Simulation summary

According to PBE0, Th3N4 [R-3m] has a ΔEf of -1.74 eV atom⁻¹. Experimentally, it has a formation enthalpy of -1315 kJ/mol, or -1.947 eV/atom (298.15 K, National Bureau of Standards evaluation of thermochemical measurements).

At the optB86b-vdW level, L21 Ni2NbGa shows a ΔEf of -0.35 eV atom⁻¹.

According to HSE06 hybrid DFT, KAg2SbS4 [#121] has a ΔEf of -0.47 eV atom⁻¹.

According to vdW-DF3-opt2, AlB2-type CrB2 has a ΔEf of -0.35 eV atom⁻¹. In experiments on it, the formation enthalpy is -30 kcal/mol, or -0.434 eV/atom (298 K).

At the LAK level, TeCl4 [#15] shows a ΔEf of -0.82 eV atom⁻¹. When it is measured, the formation enthalpy is -78 kcal/mol (298 K).

According to LAK, C14 ScFe2 has a ΔEf of -0.07 eV atom⁻¹.

At the MS2 level, Tl3AsS4 [#62] shows a ΔEf of -0.31 eV atom⁻¹.

At the optB86b-vdW level, γ-CsPbI3 [Pnma] shows a ΔEf of -1.04 eV atom⁻¹. Measurements on it find a formation enthalpy of -538.9 kJ/mol (solution calorimetry in DMSO).

At the PBE+U level, wolframite-type ZnWO4 shows a ΔEf of -2.05 eV atom⁻¹. Measurements on it find a formation enthalpy of -1235 kJ/mol (298 K).

According to vdW-DF2, orthorhombic ZnGeN2 [#33] has a ΔEf of -0.09 eV atom⁻¹.

According to r2SCAN+rVV10, NaBrO3 [#198] has a ΔEf of -0.66 eV atom⁻¹. As measured, NaBrO3 (P213) has a formation enthalpy of -334.1 kJ/mol (298.15 K, National Bureau of Standards evaluation of thermochemical measurements).

According to rev-vdW-DF2, Na2In2GeSe6 [#9] has a ΔEf of -0.66 eV atom⁻¹.

According to r2SCAN meta-GGA, orthorhombic SnS [#62] has a ΔEf of -0.49 eV atom⁻¹. Measurements on it find a formation enthalpy of -100 kJ/mol (298 K).

According to revPBE+D3, BiPS4 [#73] has a ΔEf of -0.36 eV atom⁻¹.

At the rev-vdW-DF2 level, Cs2Cd3Te4 [#72] shows a ΔEf of -0.71 eV atom⁻¹.

At the PBE+D3 level, LaAu [#62] shows a ΔEf of -0.78 eV atom⁻¹.

At the r2SCANh level, chalcopyrite ZnGeAs2 [#122] shows a ΔEf of -0.24 eV atom⁻¹. Experiment gives ZnGeAs2 (I-42d) a formation enthalpy of -73.2 kJ/mol.

According to B3LYP, α-MnMoO4 [#12] has a ΔEf of -2.23 eV atom⁻¹. When MnMoO4 (C2/m) is measured, the formation enthalpy is -284.8 kcal/mol (298 K, solution calorimetry).

According to r2SCAN+rVV10, NbFeSb half-Heusler has a ΔEf of -0.27 eV atom⁻¹.

At the revTPSS level, LaPt [#63] shows a ΔEf of -1.02 eV atom⁻¹. Experiment gives LaPt (Cmcm) a formation enthalpy of -1.03 eV/atom (298 K, high temperature calorimetry).

At the r2SCAN0 level, A15 Zr3Au [#223] shows a ΔEf of -0.36 eV atom⁻¹.

At the AM05 level, EuSe2 [#140] shows a ΔEf of -1.38 eV atom⁻¹.

According to HSEsol, CaMgSi2O6 diopside has a ΔEf of -3.13 eV atom⁻¹. Measurements on CaMgSi2O6 (C2/c) find a formation enthalpy of -3203.2 kJ/mol (diopside, 298 K).

At the revPBE level, C16 Zr2Ni [#140] shows a ΔEf of -0.33 eV atom⁻¹. Measurements on it find a formation enthalpy of -93.5 kJ/mol (by direct synthesis calorimetry).